Computed values

Within PET-OMat-S (machine-learned potential), rhombohedral CaMnSSe (No. 160) (remark: not the ground state) is found to have a volume of 21.7 Å³ per atom. monoclinic RuNi3Ge3Si (No. 6) ((001) in-plane biaxial strain of +2.4%, no out-of-plane cell relaxation) was studied in PBE, where its calculated band gap equals 0.00 eV. rhombohedral Sn4C3Ge (No. 160) (under biaxial strain of +0.8% in the (0001) plane) was studied in LDA (remark: doubtful), where its energy relative to the unstrained cell equals 1.047 meV/atom. orthorhombic ordered Si3.5Ge1.5C2 (No. 44) (under biaxial strain of -1.2% in the (001) plane) was studied in MACE-MPA-0 (machine-learned potential), where its energy relative to the unstrained cell equals 1.894 meV/atom and its mean in-plane stress, positive in tension equals -1.814 GPa. BaCr4O8 (R-3) was studied in PBE+U, where its volume equals 13.4 Å³ per atom. cubic MnFeCoSn (No. 216) (-1.5% [110] uniaxial strain) was studied in PBEsol, where its density of states within about 0.2 eV of the Fermi level equals 0.802 states/eV per atom, its mean Fermi velocity equals 1.583 10⁵ m/s, its spin polarisation near the Fermi level equals 70.09 %, its largest spin moment on one atom equals 2.808 μB, its energy relative to the unstrained cell equals 1.973 meV/atom and its uniaxial stress, positive in tension equals -3.202 GPa. orthorhombic ordered Sn0.5Si0.5O2 (No. 65) (+1.6% [100] uniaxial strain) was studied in PBE+D3, where its calculated smallest direct gap equals 1.406 eV. trigonal Cd3Zn3S5Se (No. 156) was studied in PET-OMat-S (machine-learned potential) (remark: without LO-TO splitting), where its highest zone-center phonon frequency equals 317 cm⁻¹. Within rigid-ion Morse (force field), tetragonal ordered Zr0.25Ti0.75O2 (No. 115) (-0.75% [110] uniaxial strain) is found to have a volume of 12.2 Å³ per atom. Within PET-MAD-S 1.6 (machine-learned potential), rhombohedral InAlNAs (No. 160) is found to have a formation energy of -0.46 eV per atom. Within PBEsol, RuCo (Pm-3m) is found to have a volume of 12.0 Å³ per atom. Within HSE06, orthorhombic LuCrO3 (remark: not the ground state) is found to have a calculated band gap of 4.19 eV. monoclinic ordered In0.5Ga0.25Al0.25N (No. 6) was studied in rSCAN, where its mean electron effective mass equals 0.14 electron masses. Within PBE+D3(BJ), tetragonal NbF5 (No. 87) is found to have a lowest optical phonon at the zone centre (negative if imaginary) of -122.5 cm⁻¹ and a mean electronic relative permittivity of 2.422. Within GFN1-xTB (tight binding), a 2D form of PtS2 is found to have a lowest optical phonon at the zone centre (negative if imaginary) of 252.5 cm⁻¹. Within Stillinger-Weber (force field), trigonal ordered CdS0.75Se0.25 (No. 156) is found to have a shear modulus (Hill average) of 38.66 GPa, a Young's modulus (Hill average) of 95.23 GPa, an elastic constant C11 of 112.7 GPa, an elastic constant C12 of 34.46 GPa, an elastic constant C13 of 30.11 GPa and an elastic constant C33 of 117.2 GPa. trigonal ordered Mg0.5Zn0.5O (No. 156) was studied in PBEsol, where its lowest optical phonon at the zone centre (negative if imaginary) equals 130.8 cm⁻¹, its mean electronic relative permittivity equals 3.802 and its long-wavelength refractive index (mean over directions) equals 1.950. Within PBE, cubic AgSn2 (No. 225) is found to have a volume of 26.3 Å³ per atom. Within r2SCAN, tetragonal BaPbSn2O6 (No. 123) is found to have a mean electron effective mass of 0.25 electron masses. MgAg (Pm-3m) (on the lattice of YAg) was studied in PET-OMat-S (machine-learned potential), where its longitudinal speed of sound in a polycrystal equals 2.184 km/s, its transverse speed of sound in a polycrystal equals 1.317 km/s and its elastic Debye temperature equals 149.8 K. monoclinic Mn5SbO12 (No. 12) (under biaxial strain of +3.6% in the (001) plane) was studied in PBE+D3(BJ), where its volume equals 11.8 Å³ per atom. Within PBEsol, orthorhombic CaBi2 (No. 63) is found to have a volume of 29.9 Å³ per atom. Measurements on it find a volume of 30.82 Å³/atom (diffraction). Within PBE, rutile PtO2 (P42/mnm) is found to have a density of states within about 0.2 eV of the Fermi level of 0.537 states/eV per atom. Within PBEsol, a 2D form of MoS2 (+1.6% equibiaxial in-plane strain) is found to have a mean distance to the nearest neighbour of 2.402 Å, a height between the outermost atoms of 3.084 Å, a shortest distance from Mo to its first shell of neighbours of 2.402 Å and a longest distance from Mo to its first shell of neighbours of 2.402 Å.